D022 TaPd3, Zn incorporated on the Pd sublattice (Zn_Pd) (site 1 of 2), on 1 of 27 sublattice sites | PBEsol | density of states within about 0.4 eV of the Fermi level 0.402 states/eV per atom
Heusler MnCo2Ge, Zn incorporated on the Ge sublattice (Zn_Ge), on 1 of 8 sublattice sites | PBEsol+DMFT | largest lasting moment of a d shell in the paramagnet 3.391 μB | largest instantaneous moment of a d shell 3.573 μB
rhombohedral Cs5CuBi2 (11-20) surface (R-3m, no. 166), film thickness 16.1 Å | HSE06 | surface energy 0.22 J/m²
tetragonal Pd4Bi3 (I4/mmm, no. 139) | PBEsol | formation energy -0.25 eV per atom
tetragonal Y3Pd2Al (110) surface (P4/mmm, no. 123), film thickness 7.3 Å | AM05 | density of states within about 0.2 eV of the Fermi level 0.629 states/eV per atom
trigonal Rh2Au3Zn4 (11-20) surface (P-3m1, no. 164), film thickness 8.6 Å | vdW-DF3-opt1 | computed band gap 0.00 eV
KLaIn2Cl6 (R3), Br substituting for Cl (site 2 of 2), 1 in 18 | PET-OMat-S (machine-learned potential) | substitution energy 0.50 eV
wurtzite ZnS (P63mc), Cr substituting for Zn, 5.56% Cr | HSE06 | computed widest gap near the Fermi level 1.098 eV | computed gap between filled and empty levels 1.095 eV | net spin moment of the cell 4 μB | largest spin moment on one atom 3.604 μB; vs measured: undoped ZnS (2H, P63mc): band gap 3.91 eV (2 K, gap at Gamma)
tetragonal Y2Pd4GaSn3 (P-4m2, no. 115), neutral Sn monovacancy (V_Sn) (5-fold site), 30-atom supercell, referenced to the pure elements | optB88-vdW (remark: doubtful: it includes the strain energy of another functional's geometry) | formation energy -0.01 eV
In2PbBr6 (R3), neutral Cu interstitial, 36-atom cell | HSE06 | computed widest gap near the Fermi level 1.392 eV | computed gap between filled and empty levels 0.844 eV | net spin moment of the cell 1 μB | largest spin moment on one atom 0.369 μB
monoclinic Cd5SSe2Te2 (Cm, no. 8) | HSE06 | shortest distance between two atoms 2.565 Å
trigonal InGa3N4 (P3m1, no. 156), Sn incorporated on the Ga sublattice (Sn_Ga) (site 3 of 6), on 1 of 18 sublattice sites | AK13 (remark: doubtful) | computed widest gap near the Fermi level 0.841 eV; vs measured: In0.25Ga0.75N (alloy, wurtzite, P63mc): band gap 2.71 eV (film, spectroscopic ellipsometry)